Simulation summary

With PET-OMAD-S (machine-learned potential), we obtain for Ga_Ge (next to 4 Ge) in SnGe3 (P3m1) (1 out of 27) a substitutional energy of -0.12 eV.

Calculations on an atomically thin sheet of V2CO2 (I-4m2) (2 monolayers) with PBE+D3(BJ) yield a DOS near E_F (about ±0.2 eV) of 0.765 states/eV per atom, a spin polarization near the Fermi level of 47.14 % and a largest atomic spin magnetic moment of 0.429 Bohr magnetons.

With PBEsol, we obtain for orthorhombic iron disulfide a theoretical density of 5.103 g cm⁻³, a mean NN distance of 2.195 Å, a lattice parameter a of 4.370 Å, a unit cell dimension b of 5.338 Å, a unit cell dimension c of 3.347 Å and an average bond length from S to its 3 closest atoms of 2.206 Å. Experimentally, it has a density of 4.87 g/cm³ (marcasite, 298 K) and a = 4.445, b = 5.425, c = 3.386 Å (diffraction, on the paper's own axes).

With LDA, we obtain for the (100) facet of In2AlAs3 (Imm2) (film thickness 8.4 Å) an ionization energy of 5.15 eV.

With PBE, we obtain for Al_Si (next to 4 Pd and 2 Pt) in PtPdSi2 (P4mm) (1 out of 16) a substitutional energy of -1.08 eV.

Calculations on the (010) surface of AlIn5As6 (Cm) (6.4 Å film) with RPBE yield a conduction band minimum below the vacuum level of 4.22 eV.

Calculations on an atomically thin sheet of WSTe (P-3m1) (1 layer thick) with rev-vdW-DF2 yield an E_form of -0.33 eV atom⁻¹.

With PBEsol, we obtain for the (100) facet of HfVO4 (P2_1) (film thickness 9.6 Å) a largest atomic spin magnetic moment of 0.993 Bohr magnetons.